monoclinic Na3Au(CO3)2 (space group C2/m) was studied in r2SCAN meta-GGA, where its theoretical density equals 3.90 g/cm^3 and its E_coh per atom equals 4.77 eV per atom.
Within r2SCAN+U, rhombohedral La2NiCoO6 (space group R-3) is found to have a largest local moment of 1.54 Bohr magnetons, a saturation magnetization of 0.31 T and an energy by which FM order is favored over the best competing order of 50 meV per magnetic atom.
tetragonal Sr3MnSnO7 (space group I4mm) was studied in r2SCAN+U, where its theoretical density equals 5.75 g/cm^3 and its energy relative to the most stable decomposition products equals 47 meV atom⁻¹.
Within r2SCAN meta-GGA, half-Heusler LiCdP (space group F-43m) is found to have a cell volume per atom of 18.8 Å3/atom.
MnBr2 (space group Pn-3m) was studied in r2SCAN+U+rVV10, where its cell volume per atom equals 31.8 Å3/atom.
rhombohedral Ba2PBr (space group R-3m) was studied in r2SCAN meta-GGA, where its high-frequency dielectric constant ε∞ (r2SCAN) equals 5.14.
Within r2SCAN+rVV10, monoclinic (CNCl)(CCl4) (space group P2_1/m) is found to have a theoretical density of 1.97 g/cm^3, an energy relative to the most stable decomposition products of 184 meV atom⁻¹ and an E_coh per atom of 3.42 eV per atom.
orthorhombic Ca3Au2In (space group Cmmm) was studied in r2SCAN meta-GGA, where its calculated E_gap equals 0.00 eV.
Within G₀W₀@r2SCAN, orthorhombic Lu3TaO7 (space group C222_1) is found to have a smallest direct quasiparticle gap from G0W0 on top of r2SCAN of 5.75 eV and a difference between the direct and fundamental band gaps (G0W0 from r2SCAN) of 0.13 eV.
cubic CoZrF6 (space group Fm-3m) was studied in r2SCAN meta-GGA, where its largest local moment equals 2.63 Bohr magnetons, its saturation magnetization equals 0.00 T and its energy by which FM order is favored over the best competing order equals -2 meV per magnetic atom.
CoGa2 (space group P4/mmm) was studied in r2SCAN meta-GGA, where its magnetic moment per atom equals 0.02 μ_B/atom.
triclinic S2O3Cl3 (space group P1) was studied in r2SCAN+D4, where its formation energy equals -0.72 eV per atom.
Within vdW-DF-cx, triclinic magnesium aluminum hydride (space group P1) is found to have a formation energy of -0.03 eV per atom. Measurements on MgAl2H8 (P-3m1) find a formation enthalpy of -70.6 kJ/mol (at 298.15 K).
orthorhombic Li2MnTeSe (space group I2_12_12_1) was studied in a study of an altermagnet's splitting in HSE06 (with r2SCAN's k-mesh correction) (remark: from a coarse k-mesh), where its average altermagnetic spin splitting (HSE06) equals 0.080 eV.
Within r2SCANh, Ba2TiReO6 (space group P4/mmm) is found to have a calculated smallest direct band-gap energy Eg,dir of 2.16 eV and a theoretical density of 7.80 g/cm^3.
monoclinic RbLiF2 (space group C2/c) was studied in r2SCAN meta-GGA, where its theoretical density equals 3.47 g/cm^3, its energy relative to the most stable decomposition products equals 7 meV atom⁻¹ and its E_coh per atom equals 4.02 eV per atom.
orthorhombic Li2MgCl4 (space group Imma) was studied in r2SCAN meta-GGA, where its theoretical density equals 2.12 g/cm^3, its energy relative to the most stable decomposition products equals -4 meV atom⁻¹ and its E_coh per atom equals 3.55 eV per atom.
Within r2SCAN+rVV10, Li2BeSnSe4 (space group Pc) is found to have a cell volume per atom of 22.8 Å3/atom.
Within r2SCAN meta-GGA, cubic ScNi4Hg (space group F-43m) is found to have a cell volume per atom of 13.2 Å3/atom.
Within r2SCAN meta-GGA, ZrOs2Zn (space group Fm-3m) is found to have a shear modulus μ of 68 GPa and a Young modulus of 185 GPa.
LiNb3Te6 (space group P-3m1) was studied in r2SCAN+D4, where its calculated E_gap equals 0.00 eV.
Within r2SCAN meta-GGA, monoclinic IrSbS (space group P2_1/c) (spin polarization neglected) is found to have a shear modulus μ of 88.1 GPa and a Young modulus of 220 GPa.
BiSnBr2 (space group P21/m) was studied in r2SCAN+rVV10, where its theoretical density equals 5.96 g/cm^3 and its E_coh per atom equals 2.82 eV per atom.
Within HSE06 hybrid DFT, monoclinic Li2SiAs2 (space group C2/c) is found to have a calculated E_gap of 1.10 eV.